| compound | symmetry | case | functional | remark | result | expt. |
|---|---|---|---|---|---|---|
| Ni3Sb4O6F6 | I-43m | - | PBE+U | - | cell volume per atom 14.5 A^3/atom | volume = 13.87 Å³/atom (293 K, diffraction) |
| MnAuSb | F-43m, cubic | at the lattice parameters of MnPtSb | PBEsol | - | DOS near E_F (about ±0.2 eV) 0.480 states/eV per atom; average band velocity magnitude at E_F 4.718 10⁵ m/s; spin polarisation near the Fermi level -41.94 %; largest atomic spin magnetic moment 4.003 μ_B | unstrained MnAuSb (F-43m): ordered moment = 4.2 μB (for Mn) |
| RuCoNiAl6 | P3m1 | - | MACE-MPA-0 (machine-learned potential) | without LO-TO splitting | highest optical phonon frequency at Γ 295 cm^-1 | - |
| CrBiMoSb3 | Pm, monoclinic | uniaxially strained by +1.2% along [100] | PBEsol | - | lattice constant a 6.253 angstrom; b-axis length 3.206 angstrom; c 6.936 angstrom; theoretical density 8.628 g/cm^3; average nearest-neighbor distance 2.718 angstrom; shortest center-to-vertex distance in the Mo coordination polyhedron 2.710 angstrom | - |
| HgGa2S4 | Aem2, orthorhombic | - | PBEsol | doubtful | average nearest-neighbor distance 2.301 angstrom | - |
| Ti3VC2N2 | Cm | -1.2% biaxial strain in the (001) plane | PW91 | - | cell volume per atom 9.5 A^3/atom | - |
| W4N3 | I4/mmm, tetragonal | - | LDA | doubtful: it includes the strain energy of another functional's geometry | formation energy -0.28 eV per atom | - |
| BiScO3 | R3c | -0.5% biaxial strain in the (0001) plane | GW (G0W0 from PBEsol) | - | calculated bandgap energy 4.02 eV | - |
| Co2PSb | P-6m2 | - | PET-OMat-S (machine-learned potential) | - | lowest ω_opt(Γ) (< 0 if imaginary) 128.4 cm^-1 | - |
| Mg2SnSiN4 | Ama2, orthorhombic | - | HSE06 | - | calculated bandgap energy 2.13 eV | - |
| GaB2As3 | Imm2, orthorhombic | - | PBE | doubtful | electron effective mass m* 0.28 m0 | - |
| Ti2Co3Al3 | P-4m2, tetragonal | (001)-plane biaxial strain: +0.75% | PET-OMat-S (machine-learned potential) | - | cell volume per atom 13.4 A^3/atom | - |
| FePtPdNi | R3m | - | PBEsol | - | lattice constant a 2.669 angstrom; c 25.47 angstrom; theoretical density 13.19 g/cm^3; average nearest-neighbor distance 2.526 angstrom; shortest center-to-vertex distance in the Pt coordination polyhedron 2.634 angstrom; longest Pt–X distance (X = first-shell neighbor) 2.834 angstrom | - |
| rhombohedral CsGeCl3 | R3m | -1.5% biaxial strain in the (0001) plane | WC | - | calculated bandgap energy 0.82 eV | - |
| AuVOSe | Pmm2 | on the lattice of AgVOSe | PBEsol | - | DOS near E_F (about ±0.2 eV) 0.491 states/eV per atom; average band velocity magnitude at E_F 3.530 10⁵ m/s; spin polarisation near the Fermi level 18.56 %; largest atomic spin magnetic moment 1.430 μ_B | - |
| Mg2NF | P-3m1, trigonal | - | r2SCAN | - | electron effective mass m* 0.25 m0 | - |